DFT results

rock-salt TiN (Fm-3m) | DFT-r2SCAN | density of states within about 0.4 eV of the Fermi level: 0.416 states/eV per atom
zincblende InP, +1.5% biaxial strain parallel to (001) | HSE06@PBE | calculated smallest direct gap: 1.146 eV [experimental value: unstrained InP (F-43m): band gap 1.35 eV (300 K)]
ordered Al0.25Ga0.75P (P-43m, cubic) | DFT-PBEsol | mean lattice thermal conductivity at 300 K: 54.83 W/(m K) | mean lattice thermal conductivity at 300 K with a single isotope of each element: 56.85 W/(m K)
211 MAX phase AlCNb2, pressurized to 6 GPa | revPBE | calculated band gap: 0.00 eV [experimental value: AlCNb2 (MAX phase, P63/mmc) at ambient pressure: band gap 0 eV (a metal, no gap)]
As2B2GaSb (I-4m2, tetragonal) | DFT-PBEsol | formation energy: 0.15 eV per atom
hcp Mg (P63/mmc), -1.5% biaxial strain in the (0001) plane | DFT-r2SCAN | density of states within about 0.2 eV of the Fermi level: 0.381 states/eV per atom | mean Fermi velocity: 9.363 10⁵ m/s | Drude plasma energy (mean over directions): 7.350 eV | Drude plasma energy (in the basal plane): 6.970 eV | Drude plasma energy (along c): 8.056 eV | resistivity times mean free path, ρλ (mean over directions): 10.64 10⁻¹⁶ Ω m²
zincblende SeZn (F-43m, cubic), pressurized to 1.5 GPa | DFT-PBE | volume: 23.0 Å³ per atom [experimental value: SeZn (F-43m) at ambient pressure: volume 22.76 Å³/atom (diffraction)]
ordered LiBr0.75Cl0.25 (Pm-3m, cubic) | PBE0@PBE | calculated band gap: 7.38 eV
L12 TaIr3 (Pm-3m) | DFT-PBEsol | bulk modulus: 357 GPa
GaIn2N3 (I4/mmm, tetragonal) | PBE0 | calculated band gap: 1.87 eV
rocksalt FNa, -3% axial strain in the [110] direction | PBE0@PBE | calculated smallest direct gap: 9.299 eV [experimental value: unstrained FNa (Fm-3m): band gap 11.5 eV]
HfNiSi (F-43m, cubic), pressurized to 2 GPa | DFT-PBEsol | lattice constant a: 5.698 Å | density: 9.523 g/cm³ | mean distance to the nearest neighbour: 2.467 Å | shortest distance from Hf to its first shell of neighbours: 2.467 Å | longest distance from Hf to its first shell of neighbours: 2.467 Å | change in volume: -1.153 %